Calculated properties

- GeSi7 [Cm]: HSE06 calculated band gap 1.16 eV
- SiGe [Pmma], at 6 GPa: PBEsol+D3(BJ) (remark: doubtful: the gap is so narrow that the bands may be crossed or inverted) calculated band gap 0.12 eV; vs expt.: Si0.5Ge0.5 (alloy, amorphous): optical gap 1.45 eV (film, hydrogenated a-Si,Ge:H, about 50 at.% Ge, glow discharge, Tauc plot)
- Au5HCl4 [I4/mmm], pressure: 1.5 GPa: r²SCAN+D4 calculated band gap 0.24 eV
- Cd2SeTe [R3m]: GW (G0W0 from PBE) calculated band gap 0.86 eV
- Au2WS4 [P-42m], +3% uniaxial strain along [110], other dimensions held: GW (G0W0 from PBEsol) calculated band gap 1.42 eV
- RuAl2B6 [R-3m], R-3m atomic arrangement with 67% mixed pairs: r²SCAN calculated band gap 0.00 eV
- NaFeMnO4 [Imma], +1.5% uniaxial strain parallel to [001]: LAK calculated band gap 0.81 eV
- AlB3N2P2 [P3m1], at 1 GPa: LDA calculated band gap 0.00 eV
- YGaAlN3 [P3m1]: PBEsol calculated band gap 1.70 eV
- antimony sulfochloride (SbSCl) [Pnma]: r²SCAN+rVV10 calculated band gap 1.84 eV
- tin monoxide (SnO) [Pmn21]: r²SCAN calculated band gap 1.72 eV; vs expt.: SnO (P4/nmm): band gap 0.7 eV
- Pb3S2Se [P-3m1]: HSE06@PBE calculated band gap 0.60 eV
- palladium thiophosphate (Pd3P2S8) [P-3m1], -1.5% biaxial strain in (0001), no Poisson relaxation: PBE0@PBE calculated band gap 3.21 eV; vs expt.: unstrained Pd3P2S8 (P-3m1): optical gap 2.2 eV (approximate value)
- SiGe5N8 [Pm], +1.5% biaxial strain in the (001) plane: HSE06@PBE calculated band gap 3.90 eV
- ordered W0.5Mo0.5PI [Pmc21], biaxial ε∥ = -4.5%, (010) plane: rev-vdW-DF2 calculated band gap 0.00 eV
- Pb3ZrTi2O9 [Pmm2], +2% biaxial strain in (100), no Poisson relaxation: r²SCAN calculated band gap 2.50 eV
- Cd2InSbO2 [I4/mmm], pressure: 7.5 GPa: PBEsol calculated band gap 0.00 eV
- anatase TiO2 [I41/amd]: HSE06 calculated band gap 3.57 eV; vs expt.: band gap 3.2 eV (anatase)
- rock-salt silver chloride [Fm-3m]: PBEsol calculated band gap 0.72 eV; vs expt.: band gap 3.2 eV (298 K)
- ordered MoSe1.5Te0.5 [P3m1], +2.4% biaxial strain in (0001), no Poisson relaxation: PBE calculated band gap 0.40 eV; vs expt.: MoSe1.5Te0.5 (alloy, P63/mmc): optical gap 1.42 eV (1 layer, photoluminescence peak)
- zinc-blende gallium nitride [F-43m], biaxial ε∥ = +3%, (001) plane: GW (G0W0 from LDA) calculated band gap 2.63 eV; vs expt.: unstrained GaN (β, F-43m): band gap 3.23 eV (300 K, direct)
- La2V2O9 [C2/m], at 5 GPa: PBE (remark: doubtful: the gap is so narrow that the bands may be crossed or inverted) calculated band gap 0.02 eV
- wurtzite AlN [P63mc]: SCAN calculated band gap 4.86 eV; vs expt.: band gap 6.2 eV (2H, 300 K)
- MgAl2SiO6 [P-3m1], -3% biaxial strain in the (0001) plane: PBEsol+D3(BJ) calculated band gap 2.39 eV